monoclinic indium monoselenide, 2D slab, 1L by HSE06@PBE → CBM depth below vacuum 3.4 eV [experiment: InSe (layered, R3m): electron affinity = 4.45 eV (few layers)]
2H-SiC (P63mc), (10-10) surface, 8.0 Å film, hydrogen-capped by r²SCAN → CBM depth below vacuum 1.8 eV
(10-10)-oriented hexagonal GaNbC2 surface (No. 186), d_slab = 11.9 Å by GGA-PBEsol → CBM depth below vacuum 3.1 eV
Li5NCl2 (R-3m), (11-20) surface, 3.6 Å film by GGA-PBEsol → CBM depth below vacuum 1.9 eV
(11-20)-oriented rhombohedral Ga3Al2NP4 surface (No. 160), d_slab = 7.5 Å by GGA-PBE → CBM depth below vacuum 4.1 eV
SrSnO2, 2D slab by r²SCAN (remark: doubtful) → CBM depth below vacuum 0.8 eV
(11-20)-oriented trigonal MgCdTe2 surface (No. 156), d_slab = 9.1 Å by PBE+D3(BJ) → CBM depth below vacuum 3.5 eV
(1 0 0)-oriented orthorhombic Ga5P2As3 surface (No. 44), d_slab = 5.9 Å by GGA-PBEsol → CBM depth below vacuum 5.0 eV
gray tin (tin), (0 0 1) surface plane, 4.9 Å slab, dangling bonds saturated with H by PBEsol+D3 → CBM depth below vacuum 3.7 eV
(1 1 0)-oriented orthorhombic GeSiO4 surface (No. 20), d_slab = 10.1 Å by PBE+D3 → CBM depth below vacuum 4.5 eV
BaSrO2 (P4/mmm), (110) surface, 10.7 Å film by r²SCAN → CBM depth below vacuum 0.8 eV
monoclinic ZrO2 (P21/c), (001) surface, 10.6 Å film by GGA-PBE → CBM depth below vacuum 3.2 eV [experiment: ZrO2 (phase not stated): electron affinity = 2.5 eV]